crystal & symmetry & system & method & remark & result & experiment \\
\hline
IrRuNiAl$_{3}$ & P3m1 & - & PBEsol & - & ρλ figure of merit for c-axis transport 13.89 10⁻¹⁶ Ω m² & - \\
L10 NiFe & P4/mmm & - & PBE & - & a 2.515 Å; cell length c 3.575 Å; density 8.409 g/cm³; average nearest-neighbor distance ⟨d$_{NN}$⟩ 2.515 Å; shortest Ni–neighbor distance in the first coordination shell 2.515 Å; maximum first-shell Ni–neighbour separation r$_{max}$ 2.522 Å & a = 2.533, c = 3.582 Å (tetrataenite, X-ray diffraction); NiFe (tetrataenite, P4/mmm): density = 8.28 g/cm³ \\
TaNb4P5 & Amm2 & - & r2SCAN & - & density 7.365 g/cm³; average nearest-neighbor distance ⟨d$_{NN}$⟩ 2.539 Å; a 3.321 Å; lattice parameter b 3.329 Å; cell length c 28.86 Å; ⟨d$_{NN}$⟩ (P site, 6-fold coordination) 2.541 Å & - \\
rutile MgF2 & P42/mnm & -1.2% biaxial strain in the (001) plane & PBE+D3 & - & theoretical lowest direct bandgap 6.744 eV & unstrained MgF2 (P42/mnm): band gap = 12.2 eV \\
HfZrO$_{4}$ & P$\bar{4}$m2 & at the lattice parameters of HfTiO$_{4}$ & PBEsol+U & - & theoretical lowest direct bandgap 4.515 eV & - \\
CdZnH2F2 & Cmmm & - & PBE+D3(BJ) & - & a 6.015 Å; lattice parameter b 7.365 Å; cell length c 3.220 Å; density 5.071 g/cm³; average nearest-neighbor distance ⟨d$_{NN}$⟩ 1.902 Å & - \\
Nb$_{5}$Ga$_{13}$ & Cmmm & - & PET-OMAD-S (machine-learned potential) & - & mean atomic volume 15.7 Å³/atom & volume = 15.99 Å³/atom (diffraction) \\
InAlBi$_{2}$ & P3m1 & - & PBE+D3(BJ) & - & mean atomic volume 35.2 Å³/atom & - \\
Mg$_{3}$Cd$_{3}$Zn$_{2}$O$_{8}$ & Pmm2 & (001) in-plane biaxial strain of +3% & r2SCAN & doubtful & directional harmonic mean hole mass ⟨1/m$_{h}$*⟩⁻¹ 3.328 m₀ & - \\
Sn$_{11}$Si & Cm & - & PBEsol & doubtful: it includes the strain energy of another functional's geometry & formation energy 0.05 eV atom⁻¹ & - \\
Ta2CAl & R-3m & - & PET-MAD-S 1.6 (machine-learned potential) & - & softest optical mode frequency at q = 0 (negative if unstable) 125.8 1/cm & - \\
C5Si & P3m1 & -1.5% biaxial strain in the (0001) plane & PBEsol & - & relative change in the (0001) interplanar spacing 0.310 % & - \\
InNaO & P4/mmm & (110) in-plane biaxial strain of +2.25% & r2SCAN+rVV10 & - & N(E) within ~0.2 eV of E$_{F}$ 0.201 states/eV per atom & - \\
TiCl$_{3}$ & - & 2D sheet & PBE & - & N(E) within ~0.2 eV of E$_{F}$ 0.778 states/eV per atom; spin polarisation near the Fermi level 100 %; largest single-site spin moment (m$_{max}$) 0.848 μB & - \\
Sb$_{2}$MnFeO$_{6}$ & R3 & - & revPBE & not the ground state & theoretical bandgap 0.00 eV & - \\
NaLaZr2O6 & I-42m & - & MACE-MPA-0+D3(BJ) (machine-learned potential) & - & softest optical mode frequency at q = 0 (negative if unstable) -133.5 1/cm & - \\